DFT results

Q: What does PBEsol+SOC give for silver copper fluoride (AgCuF₆) in R3̄ (remark: doubtful: the run may have ended in a false, metastable or unconverged electronic or spin state)?
A: The highest spin magnetic moment among all atomic sites is 0.001 μ_B.

Task: estimate the r2SCAN+rVV10 result for KCoO2 in P4/nmm (remark: not the ground state).
Answer: highest spin magnetic moment among all atomic sites 2.802 μ_B

Task: estimate the r2SCAN+D3(BJ)-ATM result for barium vanadium oxide (Ba₂V₃O₉) in P2₁ (+2.25% axial strain in the [001] direction).
Answer: highest spin magnetic moment among all atomic sites 0.769 μ_B, energy difference ΔE with respect to the unstrained lattice 1.992 meV per atom and uniaxial normal stress (compression negative) 1.930 GPa

Task: estimate the r2SCAN meta-GGA result for Ti₂CuIn intermetallic in P4/mmm (remark: doubtful).
Answer: highest spin magnetic moment among all atomic sites 0.829 μ_B

Q: What does PBEsol+SOC give for Eu2Rh4AsP3 in Amm2?
A: The highest spin magnetic moment among all atomic sites is 6.376 μ_B and the largest single-atom μ_orb (magnitude) is 0.421 μ_B.

In the lab, NiO (R-3m) shows an ordered moment of 2 μB (rhombohedral, for Ni, neutron diffraction).
Q: What does LDA+U give for NiO in R-3m?
A: The highest spin magnetic moment among all atomic sites is 1.670 μ_B.

Task: estimate the HSE06 hybrid DFT result for PbCr2I6 in C2/m.
Answer: highest spin magnetic moment among all atomic sites 3.825 μ_B

Q: What does r2SCAN meta-GGA give for cesium potassium copper fluoride (Cs₂KCuF₆) in Fm3̄m ((111) biaxial strain, ε = -1.6%)?
A: The highest spin magnetic moment among all atomic sites is 1.228 μ_B, the energy difference ΔE with respect to the unstrained lattice is 1.890 meV per atom and the half-trace of the in-plane stress tensor (compression negative) is -1.073 GPa.

Q: What does HSE06 hybrid DFT give for Cr4PtGaS8 in F-43m?
A: The highest spin magnetic moment among all atomic sites is 2.994 μ_B.

Q: What does DD-r2SCANH give for VBr₂ (vanadium dibromide) in P3̄m1?
A: The highest spin magnetic moment among all atomic sites is 2.742 μ_B.

Task: estimate the MS-B86bl result for TiCu₇ intermetallic in Fm3̄m (at the lattice parameters of TiIr₇) (remark: doubtful).
Answer: highest spin magnetic moment among all atomic sites 1.030 μ_B

Q: What does r2SCAN meta-GGA give for SrRhF6 in R-3?
A: The highest spin magnetic moment among all atomic sites is 0.648 μ_B.

Q: What does r2SCAN+rVV10 give for Sr₂CoZnO₂Se₂ in P3m1 (-1.5% axial strain in the [112̄0] direction) (remark: not the ground state)?
A: The highest spin magnetic moment among all atomic sites is 2.328 μ_B, the energy difference ΔE with respect to the unstrained lattice is 1.219 meV per atom and the uniaxial normal stress (compression negative) is -1.296 GPa.

Q: What does HSE06 hybrid DFT give for potassium rubidium erbium iodide (K₂RbErI₆) in R3?
A: The highest spin magnetic moment among all atomic sites is 2.963 μ_B.

Task: estimate the optB88-vdW result for TiWS₂Te₂ in P6̄m2 (+2% axial strain in the [112̄0] direction).
Answer: highest spin magnetic moment among all atomic sites 0.187 μ_B

Experimentally, GeCrTe3 (R-3) has an ordered moment of 3 μB (layered van der Waals crystal, ferromagnetic, single crystal, for Cr, 10 K, magnetization).
Task: estimate the TM result for GeCrTe₃ in R3̄.
Answer: highest spin magnetic moment among all atomic sites 3.098 μ_B